Computed values

| Compound | Space group | Case | Functional | Result | experiment |
|---|---|---|---|---|---|
| Ag3Cu3Sn2 | R3m | - | PET-OMat-S (machine-learned potential) | formation energy 0.06 eV/atom | - |
| Ta4NbV3Fe4 | P2/m | - | r²SCAN | density of states within about 0.4 eV of the Fermi level 1.058 states/eV per atom; shear modulus (Hill average) 80.60 GPa; Young's modulus (Hill average) 217.1 GPa; Poisson's ratio (Hill average) 0.347; longitudinal speed of sound in a polycrystal 5.421 km/s; transverse speed of sound in a polycrystal 2.623 km/s | - |
| VMnFeGa | F-43m | - | WC | magnetic moment 0.23 μB/atom | VMnFeGa (alloy, disordered L2_1-type Heusler, Fe/Mn mixed 50:50, Fm-3m): saturation moment per atom = 0.23 μB (5 K, isothermal magnetization) |
| FeV2S6 | C2/m | +1% uniaxial strain along [010] | optB88-vdW | density of states within about 0.2 eV of the Fermi level 0.417 states/eV per atom | - |